Simulation summary

SrLaC12 (P4/mmm) by optB88-vdW (remark: doubtful: it includes the strain energy of another functional's geometry) -> formation energy per atom 1.51 eV atom⁻¹
monoclinic SnCd₃Sc₂O₈ (Cm, No. 8) by r2SCAN -> formation energy per atom -2.20 eV atom⁻¹
BaSrAs (I4/mmm) by SCAN (remark: doubtful: it includes the strain energy of another functional's geometry) -> formation energy per atom -0.94 eV atom⁻¹
monoclinic PbGe₂SiSe₅ (Cm, No. 8) by PBE -> formation energy per atom -0.20 eV atom⁻¹
cubic In₂PAs (F-43m, No. 216) by revPBE (remark: doubtful: it includes the strain energy of another functional's geometry) -> formation energy per atom -0.24 eV atom⁻¹
orthorhombic Zn₄Cu₂AuPt (Pmmm, No. 47) by TPSS (remark: doubtful: it includes the strain energy of another functional's geometry) -> formation energy per atom -0.24 eV atom⁻¹
KScSn2O6 (Pmm2) by PBEsol -> formation energy per atom -2.08 eV atom⁻¹
tetragonal SnHfO₄ (P-4m2, No. 115) by PBE -> formation energy per atom -2.50 eV atom⁻¹
trigonal CdSiSbCl (P3m1, No. 156) by rev-vdW-DF2 -> formation energy per atom 0.01 eV atom⁻¹
L12 AlFe₃ (Pm-3m, No. 221), in the ferromagnetic phase by PBEsol -> formation energy per atom -0.18 eV atom⁻¹ [expt.: AlFe3 (Fm-3m): formation enthalpy = -0.202 eV/atom (assessed experimental data)]
triclinic SeS (P1, No. 1), P1-ordered, unlike-pair fraction 67% by optB86b-vdW (remark: doubtful: it includes the strain energy of another functional's geometry) -> formation energy per atom -0.03 eV atom⁻¹
tetragonal In₂AgKTe₄ (I-4, No. 82) by LDA (remark: doubtful: it includes the strain energy of another functional's geometry) -> formation energy per atom -0.30 eV atom⁻¹